{"compound": "BaSrBe4N4", "space_group": "I422, No. 97", "method": "r2SCAN meta-GGA", "volumetric mass density [g/cm3]": 4.14, "E_hull (compound itself excluded from the hull) [meV atom⁻¹]": 18, "cohesive energy [eV atom⁻¹]": 4.99}
{"compound": "Li2CuBr2Cl", "space_group": "P-3m1, No. 164", "method": "r2SCAN+rVV10", "ΔH_f [eV atom⁻¹]": -1.3}
{"compound": "Th2Al2B9", "space_group": "I4/mmm, No. 139", "method": "r2SCAN meta-GGA", "volumetric mass density [g/cm3]": 6.64, "E_hull (compound itself excluded from the hull) [meV atom⁻¹]": 62, "cohesive energy [eV atom⁻¹]": 6.21, "total density of states (TDOS) at E_F [per eV per atom]": 0.29}
{"compound": "NaBi", "space_group": "P4/mmm", "method": "DFT (PBEsol)", "ω_log [meV]": 4.8, "London magnetic penetration depth of the defect-free crystal [nm]": 37, "ξ_0 (clean limit) [nm]": 351, "spread of SC gap Δ(k) over the FS [%]": 163, "λ × mean-squared phonon energy [meV²]": 33}
{"compound": "MnBe", "space_group": "Pm-3m, No. 221", "method": "r2SCAN meta-GGA", "volumetric mass density [g/cm3]": 5.24, "E_hull (compound itself excluded from the hull) [meV atom⁻¹]": 39, "cohesive energy [eV atom⁻¹]": 3.65, "total density of states (TDOS) at E_F [per eV per atom]": 0.31}
{"compound": "LiScCl4", "space_group": "P2/m", "method": "HSE06 hybrid DFT", "calculated smallest direct gap [eV]": 4.52}
{"compound": "tetragonal calcium dichloride", "method": "DFT-LDA", "TD-DFT optical penetration depth δ_p at λ = 30.4 nm [nm]": 37.1, "TD-DFT optical penetration depth δ_p at λ = 58.4 nm [nm]": 14.4, "30.4 nm reflectivity calculated with time-dependent DFT [%]": 0.76, "58.4 nm reflectivity calculated with time-dependent DFT [%]": 4.0, "ratio of the absorption depth at 30.4 nm to that at 58.4 nm": 2.6}
{"compound": "Mg2PCl", "space_group": "I-42d, No. 122", "method": "r2SCAN+rVV10", "V/N [Å³ per atom]": 25}
{"compound": "In2TaMoS4", "space_group": "P-6m2, No. 187", "method": "rev-vdW-DF2", "ΔH_f [eV atom⁻¹]": -0.8}
{"compound": "ZrTiTlC", "space_group": "P-3m1", "method": "DFT (PBEsol)", "volumetric mass density [g/cm3]": 8.93, "total density of states (TDOS) at E_F [per eV per atom]": 0.30}
{"compound": "sodium vanadium trioxide (NaVO3)", "space_group": "R3m, No. 160", "method": "r2SCAN meta-GGA", "ΔH_f [eV atom⁻¹]": -2.4, "experimental value": "NaVO3 (C2/c): formation enthalpy -2.3751 eV/atom (298 K)"}
{"compound": "CsSnBr2F", "space_group": "P2_1/c, No. 14", "method": "r2SCAN+rVV10", "ΔH_f [eV atom⁻¹]": -1.8}
{"compound": "LiAcSbH", "space_group": "P3m1, No. 156", "method": "DD-r2SCANH with spin-orbit coupling", "calculated electronic band gap [eV]": 2.1}
{"compound": "LiSrIn4", "space_group": "Cmcm, No. 63", "method": "r2SCAN, for the best-conducting or the mean polarisation", "lowest plasmon energy ħω_p (highest-conductivity or averaged polarization) [eV]": 11.20}
{"compound": "ThBiPo", "space_group": "P4/nmm, No. 129", "method": "PBEsol with the coupling to phonons", "Sommerfeld constant γ [mJ/(mol K²)]": 4.56}
{"compound": "ScPtSn", "space_group": "F-43m, No. 216", "method": "DFT (PBEsol)", "volumetric mass density [g/cm3]": 9.36, "total density of states (TDOS) at E_F [per eV per atom]": 0.94}
{"compound": "NaGa2AlF6", "space_group": "Fm-3m, No. 225", "method": "r2SCAN, of the electrons alone, at long wavelengths", "refr. index": 1.730, "Δn": 0.000}
{"compound": "beryllium (Be)", "space_group": "R-3m, No. 166", "method": "r2SCAN+rVV10", "V/N [Å³ per atom]": 8, "experimental value": "Be (P63/mmc): volume 8.11 Å³/atom (diffraction)"}
{"compound": "K2LaO(AsO4)", "space_group": "Ima2, No. 46", "method": "r2SCAN meta-GGA", "V/N [Å³ per atom]": 17}
{"compound": "YbMgCu4", "space_group": "F-43m, No. 216", "method": "r2SCAN meta-GGA", "volumetric mass density [g/cm3]": 8.25, "E_hull (compound itself excluded from the hull) [meV atom⁻¹]": -24, "cohesive energy [eV atom⁻¹]": 3.41, "total density of states (TDOS) at E_F [per eV per atom]": 0.75}
{"compound": "gallium monoselenide (GaSe)", "space_group": "P-6m2, No. 187", "method": "r2SCAN+D4", "calculated electronic band gap [eV]": 1.5, "experimental value": "band gap 2.0 eV (300 K)"}
{"compound": "LiScSe2", "space_group": "Fd-3m, No. 227", "method": "r2SCAN+rVV10", "volumetric mass density [g/cm3]": 4.30, "E_hull (compound itself excluded from the hull) [meV atom⁻¹]": -69, "cohesive energy [eV atom⁻¹]": 4.65}
{"compound": "scheelite-type sodium rhenate(VII)", "method": "r2SCAN meta-GGA", "highest zone-centre vibrational wavenumber excluding the longitudinal-optical (LO) shift [cm-1]": 991, "position of the strongest Raman peak between 700 and 1400 cm⁻¹ [cm-1]": 985, "absolute Raman efficiency of the dominant line in the 700–1400 cm⁻¹ window [10⁻⁹ per cm and steradian]": 292.0, "total Raman efficiency S_tot in the 700–1400 cm⁻¹ window without LO lines [10⁻⁹ per cm and steradian]": 368.4, "integrated intensity of the strongest Raman peak between 700 and 1400 cm⁻¹ relative to the whole spectrum [%]": 37}
{"compound": "Nb2MoGe", "space_group": "Ama2", "method": "isotropic Eliashberg theory in r2SCAN", "isotropic Eliashberg T_c [K]": 1.2}